Simulation summary

Within DFT (PBE), Ta5NbC6 (P2/m) is found to have a length of lattice vector a of 5.489 Å, a unit-cell parameter b of 3.166 Å and a unit-cell parameter c of 7.758 Å.

Within DFT (PBEsol), Hf substituting for Zr in ZrSe2 (Pca21) (1 in 8) is found to have a length of lattice vector a of 6.660 Å, a unit-cell parameter b of 6.321 Å, a unit-cell parameter c of 6.372 Å, a mean dopant-site bond length (CN = 7) of 2.717 Å and a relative variation of the volume per atom of -0.115 %.

Within DFT (PBE), Ge_Al in InAlZnO4 (R3m) (1 out of 4) is found to have a length of lattice vector a of 3.328 Å, a unit-cell parameter c of 26.05 Å, a mean dopant-site bond length (CN = 5) of 1.922 Å and a relative variation of the volume per atom of 2.415 %.

Within DFT (PBE), Zn2STe (R3m) is found to have a length of lattice vector a of 4.111 Å, a unit-cell parameter c of 20.15 Å, a crystal density of 4.905 g/cm^3, an avg. NN distance rNN of 2.438 Å and a minimum interatomic distance of 2.346 Å.

A two-dimensional crystal of Sb2Te3 was studied in DFT (PBE), where its length of lattice vector a equals 4.302 Å, its unit-cell parameter b equals 10.78 Å, its avg. NN distance rNN equals 2.926 Å, its height difference Δz between the highest and lowest atoms equals 6.489 Å and its avg. distance from Te to its 3 NNs equals 3.033 Å.

O_N (site 4 of 4) in Sc2InN3 (P-3m1) (doped with 16.7% oxygen) was studied in DFT-LDA, where its length of lattice vector a equals 3.191 Å, its unit-cell parameter c equals 15.61 Å, its mean dopant-site bond length (CN = 6) equals 2.361 Å and its relative variation of the volume per atom equals 0.936 %.

Within DFT (r2SCAN), ThNiIn (P31m) is found to have a length of lattice vector a of 7.328 Å and a unit-cell parameter c of 4.148 Å.

Hf_Zr in Zr2CrB2 (P4/mbm) (1 out of 12) was studied in DFT (PBE) (remark: not the ground state), where its length of lattice vector a equals 6.203 Å, its unit-cell parameter c equals 3.405 Å, its mean dopant-site bond length (CN = 10) equals 2.636 Å and its relative variation of the volume per atom equals -0.275 %.

Within DFT (PBE), Mn_Ni (site 3 of 3) in Fe2Co3Ni3 (Pmmm) (doped with 8.33% manganese) is found to have a length of lattice vector a of 3.545 Å, a unit-cell parameter b of 3.525 Å, a unit-cell parameter c of 7.153 Å, a mean dopant-site bond length (CN = 12) of 2.539 Å and a relative variation of the volume per atom of 0.678 %.

Within DFT (PBE), Ag_Cu (next to 3 Co and 9 Cu) in CoCu (P-3m1) (doped with 8.33% silver) is found to have a length of lattice vector a of 2.541 Å, a unit-cell parameter c of 12.59 Å, a mean dopant-site bond length (CN = 12) of 2.602 Å and a relative variation of the volume per atom of 2.305 %.

As_Si (site 3 of 11) in GeSi11 (P3m1) (1 out of 33) was studied in DFT-LDA, where its length of lattice vector a equals 3.826 Å, its unit-cell parameter c equals 18.91 Å, its mean dopant-site bond length (CN = 4) equals 2.418 Å and its relative variation of the volume per atom equals 0.277 %.

Within DFT (r2SCAN), Sb_Se in Mg2SSe (P-4m2) (1 out of 8) is found to have a length of lattice vector a of 4.102 Å, a unit-cell parameter c of 5.891 Å, a mean dopant-site bond length (CN = 4) of 2.753 Å and a relative variation of the volume per atom of 1.888 %.

Sb_Se (site 1 of 3) in SnPtSSe3 (P3m1) (1 out of 12) was studied in PBE+D3(BJ), where its length of lattice vector a equals 3.818 Å, its unit-cell parameter c equals 10.34 Å, its mean dopant-site bond length (CN = 3) equals 2.658 Å and its relative variation of the volume per atom equals -0.646 %.

Within DFT (PBEsol), Pd_Ru in RuNiSi2 (P4/mmm) (1 out of 8) is found to have a length of lattice vector a of 2.909 Å, a unit-cell parameter c of 5.562 Å, a mean dopant-site bond length (CN = 14) of 2.700 Å and a relative variation of the volume per atom of 0.827 %.

LaS (I4/mmm) was studied in DFT (r2SCAN), where its length of lattice vector a equals 4.162 Å, its unit-cell parameter c equals 5.892 Å, its crystal density equals 5.563 g/cm^3, its avg. NN distance rNN equals 2.943 Å and its avg. distance from S to its 6 NNs equals 2.944 Å. Measurements on LaS (cubic, Fm-3m) find a density of 5.75 g/cm³.

Hg substituting for Al (site 3 of 5) in ScAl7N8 (Cm) (14.3% Hg) was studied in DFT (PBEsol), where its length of lattice vector a equals 10.26 Å, its unit-cell parameter b equals 6.426 Å, its unit-cell parameter c equals 5.620 Å, its mean dopant-site bond length (CN = 4) equals 2.226 Å and its relative variation of the volume per atom equals 6.311 %.

Within PBE+D3(BJ), Sb_Sn in alpha-SnO (P4/nmm) (doped with 25% antimony and biaxially strained by +0.5% in the (001) plane) is found to have a length of lattice vector a of 3.857 Å, a unit-cell parameter c of 4.530 Å, a mean dopant-site bond length (CN = 4) of 2.206 Å and a relative variation of the volume per atom of -4.040 %.

Within DFT (PBEsol), C_N in AlN (doped with 2.78% carbon) is found to have a length of lattice vector a of 3.124 Å, a unit-cell parameter c of 4.975 Å, a mean dopant-site bond length (CN = 4) of 1.955 Å and a relative variation of the volume per atom of 0.498 %.

Within DFT (PBEsol), cubic ScN is found to have a length of lattice vector a of 4.465 Å, a crystal density of 4.401 g/cm^3, an avg. NN distance rNN of 2.232 Å and a minimum interatomic distance of 2.232 Å. When it is measured, a = 4.509 Å (diffraction) and the density is 4.21 g/cm³ (cubic, theoretical (fully dense) density).

Within DFT (r2SCAN), Mo_V in VTaNbC3 (P3m1) (1 out of 4) is found to have a length of lattice vector a of 3.118 Å, a unit-cell parameter c of 7.563 Å, a mean dopant-site bond length (CN = 6) of 2.183 Å and a relative variation of the volume per atom of 1.217 %.

Within DFT (PBEsol), Fe_Co in Co3Si (P63/mmc) (1 out of 18) is found to have a length of lattice vector a of 4.899 Å, a unit-cell parameter c of 3.909 Å, a mean dopant-site bond length (CN = 12) of 2.436 Å and a relative variation of the volume per atom of 0.424 %.

As_Se in HfReS2Se2 (P-6m2) (+2.4% biaxial strain in the (0001) plane (indexed on the ordered cell), 1 in 8) was studied in rev-vdW-DF2, where its length of lattice vector a equals 3.525 Å, its unit-cell parameter c equals 12.16 Å, its mean dopant-site bond length (CN = 3) equals 2.664 Å and its relative variation of the volume per atom equals -0.852 %.

Within DFT (PBEsol), Cd2SnO4 (Pbam) is found to have a length of lattice vector a of 5.564 Å, a unit-cell parameter b of 9.923 Å, a unit-cell parameter c of 3.194 Å, a crystal density of 7.676 g/cm^3, an avg. NN distance rNN of 2.128 Å and a minimum interatomic distance of 2.057 Å. Experimentally, it has a = 5.546, b = 9.888, c = 3.193 Å (diffraction, on the paper's own axes).

Within DFT (PBEsol), Ga_Mn in MnSe (R-3m) (1 out of 14) is found to have a length of lattice vector a of 3.743 Å, a unit-cell parameter c of 9.214 Å, a mean dopant-site bond length (CN = 6) of 2.692 Å and a relative variation of the volume per atom of 0.353 %.

Zr_Hf (4-fold site) in Hf4CN2 (I-4m2) (1 out of 20) was studied in DFT (r2SCAN), where its length of lattice vector a equals 4.549 Å, its unit-cell parameter c equals 9.196 Å, its mean dopant-site bond length (CN = 4) equals 2.327 Å and its relative variation of the volume per atom equals 0.267 %.

Cl_O (site 1 of 3) in BaSrTa2O6 (P4/mmm) (1 out of 24) was studied in DFT (r2SCAN), where its length of lattice vector a equals 4.059 Å, its unit-cell parameter c equals 8.355 Å, its mean dopant-site bond length (CN = 2) equals 2.337 Å and its relative variation of the volume per atom equals 2.767 %.

Mg2In3AlO8 (R-3m) was studied in DFT (PBEsol), where its length of lattice vector a equals 6.221 Å and its unit-cell parameter c equals 15.04 Å.

Ge_N (next to 1 Si) in ZnSiN2 (R3m) (-1.2% biaxial strain in the (0001) plane (indexed on the ordered cell), 1 in 14) was studied in DFT (PBEsol), where its length of lattice vector a equals 3.022 Å, its unit-cell parameter c equals 16.12 Å, its mean dopant–nearest-neighbour distance equals 2.219 Å and its relative variation of the volume per atom equals 3.509 %.

S_N (next to 1 Al and 5 Sc) in Sc3AlN4 (Cmmm) (1 out of 16) was studied in DFT (PBEsol), where its length of lattice vector a equals 6.253 Å, its unit-cell parameter b equals 8.868 Å, its unit-cell parameter c equals 3.139 Å, its mean dopant-site bond length (CN = 6) equals 2.373 Å and its relative variation of the volume per atom equals 3.275 %.

A two-dimensional crystal of As2S3 was studied in DFT (PBE) (remark: doubtful), where its length of lattice vector a equals 4.584 Å.

Within PBE+D3(BJ), Pt2STe2Se (P3m1) is found to have a length of lattice vector a of 3.880 Å and a unit-cell parameter c of 9.588 Å.

Within DFT (PBE), MgZnSn2O6 (Pmc21) is found to have a length of lattice vector a of 7.889 Å, a unit-cell parameter b of 5.349 Å, a unit-cell parameter c of 5.418 Å, a crystal density of 6.146 g/cm^3, an avg. NN distance rNN of 2.046 Å and an avg. distance from Zn to its 4 NNs of 2.048 Å.